DFT results

ilmenite LiNbO$_3$(10-11) surface, d$_{slab}$ = 8.7 Å by HSE06@PBE => E$_{vac}$ − E$_{VBM}$ 8.51 eV
Bi, (11-20) slab, around 12 angstroms thick, outermost bismuth swapped out for antimony by DFT (PBE) => mean NN distance 2.923 angstrom, thickness between the outermost atoms 8.608 angstrom, nearest-neighbour separation between a substitutional atom and the host film 3.088 angstrom
ReSTe(001) surface (No. 216), d$_{slab}$ = 5.1 Å by DFT (PBE) => mean NN distance 2.469 angstrom, slab thickness d between the centres of the outermost atoms 3.382 angstrom, shortest interatomic contact 2.314 angstrom
θ-Al$_2$O$_3$(100) surface (No. 12), d$_{slab}$ = 17.4 Å by DFT (LDA) => EA 3.06 eV; vs experimental value: Al2O3 (amorphous): electron affinity = 3 eV
Sn2Ge5Si (R3m), Bi substituting for Sn (next to 4 Ge), 12.5% Bi by DFT (r2SCAN) => lattice constant a 4.172 angstrom, cell parameter along the c axis 41.04 angstrom, mean distance between the dopant and its 4 nearest neighbours 2.725 angstrom, ΔV$_{atom}$/V$_{atom}$ 1.418 %
Hf3ZrSe8 (P-3m1), sheet, 1 layer by PBE+D3(BJ) => cleavage energy 0.43 J m⁻²
Fe-Co-Pt compound FeCo$_2$Pt (No. 47), (110) face, d$_{slab}$ = 4.2 Å by DFT (PBE) => workfunction 4.85 eV
CoNiSi$_4$ (cobalt nickel silicide) (No. 123), (101) face, d$_{slab}$ = 12.4 Å by DFT (PBEsol) => workfunction 4.96 eV
Ti-Ru-Ir-Al compound TiRuIrAl (No. 99) by DFT (r2SCAN) => lattice constant a 3.053 angstrom, cell parameter along the c axis 5.999 angstrom, density ρ 10.94 g/cm3, mean NN distance 2.611 angstrom, mean separation ⟨d⟩ between iridium and its 14 closest neighbors 2.816 angstrom
Hf2CH (R-3m), P substituting for C, 1 in 7 by DFT (PBE) => average DOS within approximately ±0.4 eV of the Fermi level 0.438 states/eV per atom
HgZn$_5$Te$_6$ (mercury zinc telluride) (No. 8) by DFT (r2SCAN) => V/N 29.6 Å3/atom
δ-WN (P-6m2), (11-20) surface, 7.1 Å film by DFT (PBEsol) => workfunction 4.55 eV; vs experimental value: WN (phase not stated): work function = 5 eV (capacitor top electrode material)
ordered Sn$_{0.5}$Ge$_{0.5}$ (No. 216) by DFT (PBE) => density ρ 5.291 g/cm3, mean NN distance 2.692 angstrom, mean separation ⟨d⟩ between germanium and its 4 closest neighbors 2.692 angstrom, mean separation ⟨d⟩ between tin and its 4 closest neighbors 2.692 angstrom
stishovite (SiO$_2$) (No. 136), (100) face, d$_{slab}$ = 6.3 Å by DFT (r2SCAN) => E$_{vac}$ − E$_{VBM}$ 9.16 eV; vs experimental value: SiO2 (amorphous): ionisation energy = 9.4 eV
Tl$_2$PbSnTe$_4$ (thallium lead tin telluride) (No. 12), (100) face, d$_{slab}$ = 14.8 Å by DFT (LDA) (remark: doubtful: it includes the strain energy of another functional's geometry) => surface energy γ 0.39 J m⁻²
NiAs-type CrTe (P63/mmc), I substituting for Te, 16.7% I by hybrid DFT (HSE06) => total spin magnetic moment of the cell 25 μB, largest local spin magnetic moment μ$_{spin}$ 3.951 μB
ordered ZnS$_{0.5}$Se$_{0.5}$(010) surface (No. 8), d$_{slab}$ = 9.7 Å by DFT (LDA) (remark: doubtful: it includes the strain energy of another functional's geometry) => surface energy γ 0.60 J m⁻²
ordered GeS$_{0.5}$Te$_{0.5}$(11-20) surface (No. 160), d$_{slab}$ = 8.0 Å by DFT (PBE) => calculated minimum direct band gap 0.880 eV
Zr-Ni compound Zr$_2$Ni (No. 140), (101) face, d$_{slab}$ = 6.0 Å by DFT (r2SCAN) (remark: doubtful: it includes the strain energy of another functional's geometry) => surface energy γ 1.84 J m⁻²
TaWMo$_2$P$_4$ (tantalum tungsten molybdenum phosphide) (No. 25), B atom occupying a P lattice site (next to 2 Mo and 4 Ta), 25% B doping by DFT (r2SCAN) => lattice constant a 3.157 angstrom, lattice constant b 3.207 angstrom, cell parameter along the c axis 11.08 angstrom, mean distance between the dopant and its 6 nearest neighbours 2.365 angstrom, ΔV$_{atom}$/V$_{atom}$ -5.180 %
GaSb (gallium antimonide), Ge atom occupying a Sb lattice site, site fraction 1/16 by PBE+D3(BJ) (remark: doubtful: it includes the strain energy of another functional's geometry) => ΔE$_{sub}$ 0.30 eV
fcc Co(001) surface, d$_{slab}$ = 8.7 Å by DFT (LDA) (remark: doubtful: it includes the strain energy of another functional's geometry) => surface energy γ 3.23 J m⁻²; vs experimental value: Co (Fm-3m): mean surface energy = 2.282 J/m² (high temperature, near melting point)
TaNbP$_2$O$_{10}$ (No. 99) by HSE06@PBE => calculated E$_g$ 5.27 eV
Lu$_2$O$_3$ (lutetium oxide) (No. 164), (0001) face, d$_{slab}$ = 11.3 Å by HSE06@PBE => calculated minimum direct band gap 5.911 eV; vs experimental value: bulk Lu2O3 (Ia-3): band gap = 5.5 eV (optical edge)